DFT results

ordered Ge0.5Si0.5C (R3m), (11-20) surface plane, H-terminated 7.9 Å slab by GGA-PBEsol => ionization potential 4.79 eV
Al4BSb3As2 (Cm) by PBE+D4 (remark: doubtful) => me* 0.24 m0
rocksalt scandium(III) nitride (Fm-3m) by vdW-DF2 => mean atomic volume 12.1 Å^3/atom [lab value: volume 10.94 Å³/atom (diffraction)]
TiAl2, (010) film, about 12 Å thick, with Co for the outermost Al by GGA-PBE => net magnetic moment μ 0.04 μ_B/atom
Cd2Sn2As3P (C2) by PET-OMat-S (machine-learned potential) => mean atomic volume 28.7 Å^3/atom
Ga2AlP3 (P3m1), (11-20) surface plane, thickness t = 7.7 Å by PW91 => ionization potential 5.55 eV
NaLiMg2V2O8 (Amm2) by CHGNet 0.3.0 (machine-learned potential) => mean atomic volume 11.9 Å^3/atom
fcc iridium by GGA-PBE (remark: doubtful: the average over energy may be far from the value at the Fermi level itself, and can even change the other way) => density of electronic states g(E) within roughly 0.4 eV on either side of the Fermi level 0.864 states/eV per atom
Al4N3F3 (C2), (100) surface plane, thickness t = 12.3 Å by PET-MAD-S 1.6 (machine-learned potential) => E_surf 1.95 J/m2
Ag2Cu2Al (I4mm), (110) surface, 4.2 Å film by PBE+D4 => workfunction 4.56 eV
Zr5Al2C3 (C2/m), B substituting for C (site 2 of 2), 1 in 9 by GGA-PBEsol => density of electronic states g(E) within roughly 0.4 eV on either side of the Fermi level 0.400 states/eV per atom
WSnSe4 (P-6m2), point defect Cr(W), 1 out of 4 by rev-vdW-DF2 (remark: doubtful) => lattice parameter along the a axis 3.505 Å, c 12.90 Å, average of the 6 shortest interatomic distances from the doping site 2.527 Å, atomic volume change ΔΩ/Ω0 -0.968 %
Hf2TiMoC4 (C2/m), (010) surface plane, thickness t = 7.9 Å by r2SCAN meta-GGA => density of electronic states g(E) within roughly 0.2 eV on either side of the Fermi level 0.311 states/eV per atom
Ta3Ge4Si2 (C222) by LDA (VWN) => density of electronic states g(E) within roughly 0.4 eV on either side of the Fermi level 0.320 states/eV per atom
marcasite-type RuTe2 (Pnnm), (100) surface, 8.0 Å film by PET-OMAD-S (machine-learned potential) => E_surf 1.49 J/m2
Ti2RuNiSi2 (R-3m), neutral Ru-on-Si antisite, 24-atom cell by DFT-LDA => mean radial shift ⟨Δr⟩ of the defect's first neighbours (negative if inward) -0.025 Å, maximum displacement of a host atom from its unrelaxed position 0.221 Å
yttrium monoaluminate (R-3c) by HSE06@PBE => calculated energy gap 7.03 eV
rocksalt lithium chloride (Fm-3m), (001) surface plane, thickness t = 10.1 Å by GGA-PBE (remark: doubtful: it includes the strain energy of another functional's geometry) => E_surf 0.10 J/m2
WMoSe3Te (P3m1), point defect Sb(Te) (next to 3 Mo), 1 out of 6 by PBE+D3(BJ) => lattice parameter along the a axis 3.320 Å, c 25.95 Å, average of the 3 shortest interatomic distances from the doping site 2.786 Å, atomic volume change ΔΩ/Ω0 -0.588 %
trigonal Te (P3121) by GGA-PBE => mean atomic volume 35.4 Å^3/atom [lab value: volume 33.99 Å³/atom (diffraction)]
α-AgF2 (Pbca), sheet, 2 layers by PBE+D3(BJ) => nearest-neighbor distance averaged over all atoms 2.084 Å, geometric thickness (center to center of the outermost atoms) 4.540 Å, average interlayer spacing 3.062 Å
BaMn2P2 (I4/mmm), (101) surface, 10.8 Å film by r2SCAN meta-GGA => net magnetic moment μ 0.93 μ_B/atom
manganese(II) pyrovanadate (C2/m) by MACE-MPA-0 (machine-learned potential) => mean atomic volume 13.5 Å^3/atom [lab value: volume 12.85 Å³/atom (diffraction)]
GeSi5N8 (I-4), O substituting for N (next to 1 Ge and 2 Si), 1 in 16 by revPBE => calculated largest energy gap near the Fermi level 1.677 eV, calculated HOMO-LUMO gap 0.210 eV